Computed values

formula & space group & method & result & measured \\
\hline
tetragonal Sr2Ir4ZnGa3 & P-4m2 & r2SCAN meta-GGA & shear modulus 41.5 GPa; modulus of elasticity in tension 112 GPa; Poisson's ratio ν 0.35; volumetric mass density 10.7 g/cc; B 122 GPa; universal anisotropy 0.34 & - \\
orthorhombic Ca2SnBi5 & Cmmm & r2SCAN+rVV10 & volume per atom 29.6 Å³/atom & - \\
monoclinic La4RhPtTe2 & P2/m & r2SCAN+rVV10 & C46 5.9 GPa & - \\
tetragonal La2ScAs2 & P4/mbm & r2SCAN+rVV10 & electric field gradient V_zz at La -8.94 ×10²¹ V/m²; La quadrupolar asymmetry parameter η_Q 0.85; La quadrupolar coupling constant C_Q (absolute value) 44.5 MHz; highest NQR transition frequency for La 8.81 MHz; electric field gradient V_zz at Sc -0.76 ×10²¹ V/m²; Sc quadrupolar asymmetry parameter η_Q 0.00 & - \\
monoclinic Nb4CTe5 & C2/m & r2SCAN meta-GGA & theoretical E_g 0.00 eV & - \\
Pd2AgSb2 & C2/m & r2SCAN meta-GGA & theoretical E_g^SOC 0.00 eV & - \\
tetragonal Ca2SiO3Cl2 & I4/m & r2SCAN meta-GGA & volume per atom 16.7 Å³/atom & Ca2SiO3Cl2 (I4): volume = 16.71 Å³/atom (diffraction) \\
Zn6Ga2Al & P-1 & r2SCAN meta-GGA & real dielectric function ε_1(633 nm) -34; ε″(633 nm) 26 & - \\